Simulation summary

DFT (LDA) gives zinc-blende CdTe (F-43m) a volume per atom of 32.6 Å³/atom. As measured, it has a volume of 34.01 Å³/atom (diffraction).